Computed values

| crystal | space group | case | lab value | theory | remark | result |
|---|---|---|---|---|---|---|
| monoclinic WTeSe4 | P2/m, monoclinic | - | - | DFT-HSE06 | - | calculated band gap 0.00 eV |
| rhombohedral ordered Sc0.5In0.5N | R-3m, rhombohedral | - | - | PBEsol on HSE06 bands+SOC | doubtful | electron mobility at 300 K (mean over directions) 113.9 cm²/(V s); electron mobility at 300 K (in the basal plane) 111.5 cm²/(V s); electron mobility at 300 K (along c) 118.7 cm²/(V s); electron mobility at 300 K (in the strained plane, on average) 111.5 cm²/(V s); electron mobility at 300 K (normal to the strained plane) 118.7 cm²/(V s); hole mobility at 300 K (mean over directions) 163.9 cm²/(V s) |
| Au2HgSiS3Se | Cm | - | - | DFT-PBEsol | doubtful: it relaxed to a cell whose proportions differ from the given one's by over 8% | bulk modulus 33 GPa |
| monoclinic RbBe2F5 | C2, monoclinic | - | - | optB88-vdW | doubtful | hole mass (harmonic mean over directions) 4.539 m_e |
| orthorhombic MgHf2Pt2 | Immm, orthorhombic | - | - | revTPSS | - | density of states within about 0.2 eV of the Fermi level 0.761 states/eV per atom |
| monoclinic Sc5BN6 | P2/m, monoclinic | - | - | MACE-MPA-0 (machine-learned potential) | - | formation energy -1.30 eV per atom |
| tetragonal AgAlTe2 | I-42d, tetragonal | (110) in-plane biaxial strain of +0.8% | - | AM05 | - | energy relative to the unstrained cell 0.942 meV/atom; mean in-plane stress, positive in tension 0.631 GPa |
| Eu2Cu2SiGe | P-6m2 | - | - | DFT-r2SCAN | - | elastic constant C13 44.85 GPa; elastic constant C33 75.98 GPa; elastic constant C44 41.25 GPa; largest spin moment on one atom 6.711 μB; Poisson's ratio (Hill average) 0.268; longitudinal speed of sound in a polycrystal 4.124 km/s |
| 1T-VS2 | P-3m1, trigonal | sheared by +2.25% between the [11-20] and [0001] axes | unstrained VS2 (P-3m1): highest zone-centre phonon = 390 cm⁻¹ (powder, 5 K, far-infrared absorption in a CsI pellet) | r²SCAN+D3(BJ) | without LO-TO splitting | highest zone-center phonon 397 cm⁻¹ |
| trigonal HfZrC | P3m1, trigonal | - | - | RPA@r²SCAN | - | formation energy -0.68 eV per atom |
| InAl3Bi4 | P3m1 | - | - | DFT-r2SCAN | without LO-TO splitting | highest zone-center phonon 294 cm⁻¹ |
| CrFe4Co | F-43m | - | - | PET-OMat-S (machine-learned potential) | - | formation energy 0.15 eV per atom |